* gallium(I) iodide (No. 12): DFT (LDA) atomic volume 32 Å³/atom
* C15 ScIr2 (Fd-3m): DFT (PBEsol) ρ 14.52 g/cm3, average nearest-neighbor distance 2.738 Å, lattice parameter a 7.324 Å, mean bond length between the Ir site and its 6 nearest neighbours 2.589 Å; vs expt.: a = 7.346 Å (C15 Cu2Mg type)
* strontium titanium oxide (No. 74), -0.8% biaxial strain in the (001) plane: DFT (PBE) m<sub>e</sub>* 0.63 m₀; vs expt.: SrTiO3 (Pm-3m): electron mass 1.5 mₑ (a cyclotron mass, at a low temperature, by quantum oscillations, on electron-doped single crystals)
* TaNbAl6 (Cmmm), -2.25% biaxial strain in the (010) plane: DFT (PBEsol) atomic volume 15 Å³/atom
* Re5As4 (I4/m): SCAN density of states within about 0.2 eV of the Fermi energy 0.635 states/eV per atom
* ordered In<sub>0.5</sub>Ga<sub>0.5</sub> (No. 39), +2.4% uniaxial strain along [001], other dimensions held: PBEsol+D3(BJ) computed band gap E<sub>g</sub> 0.0 eV
* lead tin titanium oxide Pb<sub>2</sub>SnTiO<sub>6</sub> (No. 225): SevenNet-l3i5 (machine-learned potential) (remark: without LO-TO splitting) highest-frequency Γ mode without LO–TO splitting 761 cm-1
* TaWRu<sub>3</sub>Co<sub>3</sub> intermetallic (No. 99): MACE-MPA-0 (machine-learned potential) softest optical mode frequency at q = 0 (negative if unstable) 107.1 cm-1